Simulation summary

Formula; Symmetry; System; Theory; Remark; Result; observed
MoSe₂ (molybdenum(IV) selenide); -; nanosheet, +2% in-plane uniaxial strain perpendicular to the shortest lattice vector, other dimensions fixed; PBEsol; -; lowest q = 0 optical phonon frequency ν_opt (minus sign if imaginary) 165.8 cm-1; -
LaN; Fm-3m; on the lattice of HoN; PBEsol; -; bulk modulus B0 289 GPa; LaN (rocksalt (B1), Fm-3m): bulk modulus = 135 GPa (powder, 300 K, high-pressure XRD)
GaAlN₂; P3m1, no. 156; +1.5% equibiaxial strain in (0001); HSE06@PBE; -; computed E_gap 4.02 eV; -
SiO₂ (silicon dioxide); Ima2, no. 46; uniaxial [100] strain of -1%; non-SCC DFTB (tight binding); -; cell volume per atom 16.8 Å³ per atom; unstrained SiO2 (P3221): volume = 12.55 Å³/atom (diffraction)
AuCu₇O₄; P2/m, no. 10; -; r2SCAN; -; "crystal density 7.271 g/cm³; mean NN distance 1.862 angstrom; unit-cell parameter a 4.301 angstrom; b lattice parameter 5.979 angstrom; cell length c 6.272 angstrom; β (conventional cell) 91.92 deg"; -
K3NaCr2O8; P-3m1; -; HSE06; -; computed lowest direct band-gap energy E_dir 4.245 eV; -
SiGe; P6₃/mmc, no. 194; -; PBEsol; -; "transverse elastic wave velocity in the polycrystal 2.459 km/s; Debye temperature from elastic constants 315.0 K"; -
Sc₃AlN₄; R3̄m, no. 166; -; PBE; doubtful: the gap is so narrow that the bands may be inverted; me* 0.28 m_e; -
Hf₃Zr₂S₁₀; C2/m, no. 12; uniaxial [010] strain of +2%; PBE; -; direction-averaged hole mass mh (harmonic mean) 0.686 m_e; -
AlTaO₄ (aluminium tantalate); Cmmm, no. 65; +1% equibiaxial strain in (100); PBEsol; -; "E_strained − E_unstrained 3.822 meV/atom; average in-plane stress (σxx + σyy)/2 (tensile > 0) 5.760 GPa"; -
MoTe2; -; sheet, +1.5% biaxial strain in its plane; LDA; doubtful; DOS within ~0.2 eV of EF 0.215 states/eV per atom; -
BSbO₄; I4₁/amd, no. 141; -; SevenNet-l3i5 (machine-learned potential); -; heat of formation -1.64 eV/atom; -
TaAg; P4/nmm, no. 129; -; SCAN; -; "DOS within ~0.2 eV of EF 0.703 states/eV per atom; average band velocity magnitude at EF 4.626 10⁵ m/s"; -
Co₃NiSi₄; P2₁, no. 4; +3% equibiaxial strain in (100); PBE; doubtful: the average over energy may be far from the value at the Fermi level itself, and can even change the other way; DOS within ~0.4 eV of EF 0.392 states/eV per atom; -
Ga8P3NAs4; R3m; -0.75% biaxial strain in the (0001) plane; MACE-MPA-0 (machine-learned potential); -; "E_strained − E_unstrained 1.140 meV/atom; average in-plane stress (σxx + σyy)/2 (tensile > 0) -1.168 GPa"; -
VSTe; P-3m1; -; PBE; -; "DOS within ~0.2 eV of EF 0.617 states/eV per atom; degree of spin polarisation around EF -15.17 %; largest single-site spin moment (m_max) 0.486 μB"; -